First-principles data

At the DFT (PBEsol) level, tetragonal copper(II) oxide (P4_2/mmc, tetragonal) shows a unit-cell parameter a of 2.897 Å, a length of lattice vector c of 5.103 Å, a ρ of 6.167 g/cm3, an average distance from each atom to its closest neighbor of 1.930 Å and a smallest interatomic separation of 1.930 Å. Experimentally, CuO (C2/c) has a density of 6.4 g/cm³ (293 to 298 K). According to DFT (PBE), a Sn-on-Bi substitution (Sn_{Bi}) in NiAs-type platinum monobismuthide (12.5% Sn doping) has a N(E) within ~0.4 eV of EF of 0.481 states/eV per atom. According to HSE03, a thin film exposing the (101) face of Ni2TlS2 (ca. 7 Å thick, outermost sulfur exchanged for selenium) (remark: doubtful: this k-mesh is coarse for a metal) has a vacuum work function of 4.57 eV. According to DFT (PBEsol), monoclinic Hf6CN5(100) surface (C2/m, monoclinic) (thickness t = 6.8 Å) has a N(E) within ~0.2 eV of EF of 0.292 states/eV per atom. According to DFT (PBE), a thin film exposing the (0001) face of Ni2In3 (thickness ≈ 10 Å) has a vacuum work function of 4.04 eV. According to PBEsol+D3(BJ), a Ge-on-Ga substitution (Ge_{Ga}) (site 2 of 3) in trigonal ordered In0.25Ga0.75N (P3m1, trigonal) (8.33% Ge doping) has a calculated widest band gap in the vicinity of the Fermi level of 0.340 eV and a calculated highest occupied to lowest unoccupied eigenvalue gap of 0.000 eV. In the lab, In0.25Ga0.75N (alloy, P63mc) shows a band gap of 2.55 eV (film, 105 nm, 295 K, optical transmission). According to DFT (r2SCAN), cubic palladium diselenide (Pa-3, cubic) has an atomic volume of 20.2 Å3/atom. When PdSe2 (Pbca) is measured, the volume is 21.20 Å³/atom (diffraction). According to DFT (PBE), Li substituting for Zn (site 2 of 2) in CdZn2S3 (R3) (1 in 8) has a unit-cell parameter a of 6.805 Å, a length of lattice vector c of 19.67 Å, an average distance from the impurity site to the 4 nearest atoms of 2.398 Å and a change in average atomic volume of -0.289 %.